Calculated properties

crystal; space group; case; theory; remark; result; expt.
Co₂AgAl; P-6m2, No. 187; Mg_Ag, 1 out of 9; DFT-PBEsol; -; "unit cell dimension a 2.668 Å; lattice constant c 8.196 Å; average nearest-neighbor distance at the 12-coordinate dopant site 2.692 Å; ΔV_atom/V_atom -0.358 %"; -
IrCu₂Al₉; P4/mmm, No. 123; Sn_Al (site 4 of 4), 1 out of 36; DFT-r2SCAN; -; "unit cell dimension a 3.890 Å; lattice constant c 11.70 Å; average nearest-neighbor distance at the 12-coordinate dopant site 2.864 Å; ΔV_atom/V_atom 1.398 %"; -
Ru₂PtAl₃; P4/mmm, No. 123; -; DFT-r2SCAN; -; "unit cell dimension a 3.019 Å; lattice constant c 8.914 Å; density 9.772 g cm⁻³; average nearest-neighbor distance 2.566 Å; minimum nearest-neighbour distance 2.529 Å"; -
Zn₂GeSi₂O₈; C2/m, No. 12; Sb_Si, 25% Sb doping; DFT-r2SCAN; -; "unit cell dimension a 12.33 Å; length of lattice vector b 2.889 Å; lattice constant c 9.518 Å; average nearest-neighbor distance at the 6-coordinate dopant site 2.111 Å; ΔV_atom/V_atom 5.394 %"; -
ordered Hf₂.₅Zr₀.₅N₂O₃; Cm, No. 8; F_O (site 2 of 6), 16.7% F doping; DFT-r2SCAN; -; "unit cell dimension a 10.41 Å; length of lattice vector b 4.125 Å; lattice constant c 10.58 Å; average nearest-neighbor distance at the 3-coordinate dopant site 2.290 Å; ΔV_atom/V_atom 1.249 %"; -
Co₂AlSi₂; P-3m1, No. 164; Ge_Si, 1 out of 18; DFT-r2SCAN; -; "unit cell dimension a 3.900 Å; lattice constant c 4.591 Å; average nearest-neighbor distance at the 11-coordinate dopant site 2.581 Å; ΔV_atom/V_atom 0.515 %"; -
Pt₄Pd₃Sb; C2/m, No. 12; Sn_Sb, 1 out of 4; DFT-r2SCAN; -; "unit cell dimension a 5.651 Å; length of lattice vector b 5.652 Å; lattice constant c 8.344 Å; average nearest-neighbor distance at the 12-coordinate dopant site 2.809 Å; ΔV_atom/V_atom -0.181 %"; -
2H-NbSe₂; -; -; r2SCAN+D3(BJ); -; "unit cell dimension a 3.461 Å; lattice constant c 12.93 Å"; a = 3.45 Å (2H)
Mg₂IrAl₃; R-3m, No. 166; -; DFT-r2SCAN; -; "unit cell dimension a 5.257 Å; lattice constant c 12.48 Å"; -
γ-TiCu; -; Mn_Ti, 1 out of 16; DFT-r2SCAN; -; "unit cell dimension a 3.098 Å; lattice constant c 5.849 Å; average nearest-neighbor distance at the 14-coordinate dopant site 2.836 Å; ΔV_atom/V_atom -0.471 %"; -
Hf2Pt3Se5Te5; Cm; As substituting for Se (site 1 of 5), 1 in 10; r2SCAN+D3(BJ); -; "unit cell dimension a 32.21 Å; length of lattice vector b 3.815 Å; lattice constant c 6.310 Å; average nearest-neighbor distance at the 3-coordinate dopant site 2.517 Å; ΔV_atom/V_atom -0.520 %"; -
Sc₂NbB₆; P6/mmm, No. 191; C_B, 8.33% C doping; DFT-r2SCAN; -; "unit cell dimension a 5.334 Å; lattice constant c 3.469 Å; average nearest-neighbor distance at the 3-coordinate dopant site 1.725 Å; ΔV_atom/V_atom -1.530 %"; -
MgGdAg; P-62m, No. 189; -; DFT-PBEsol; not the ground state; "unit cell dimension a 7.639 Å; lattice constant c 4.138 Å; density 6.895 g cm⁻³; average nearest-neighbor distance 2.925 Å; minimum nearest-neighbour distance 2.791 Å"; a = 7.68, c = 4.199 Å
ordered Cd₀.₅Hg₀.₂₅Zn₀.₂₅S; Pm, No. 6; P_S (next to 3 Cd and 1 Zn), 25% P doping; DFT-r2SCAN; -; "unit cell dimension a 6.799 Å; length of lattice vector b 3.894 Å; lattice constant c 7.206 Å; average nearest-neighbor distance at the 4-coordinate dopant site 2.494 Å; ΔV_atom/V_atom -0.459 %"; -
CoNiCuAl₂; P3m1, No. 156; Au_Cu, 1 out of 6; DFT-r2SCAN; -; "unit cell dimension a 3.934 Å; lattice constant c 4.901 Å; average nearest-neighbor distance at the 11-coordinate dopant site 2.685 Å; ΔV_atom/V_atom 1.483 %"; -
Ca2Nb2O7; Fd-3m; Sn substituting for Nb, 1 in 8; DFT-r2SCAN; -; "unit cell dimension a 10.44 Å; average nearest-neighbor distance at the 6-coordinate dopant site 2.042 Å; ΔV_atom/V_atom 0.149 %"; -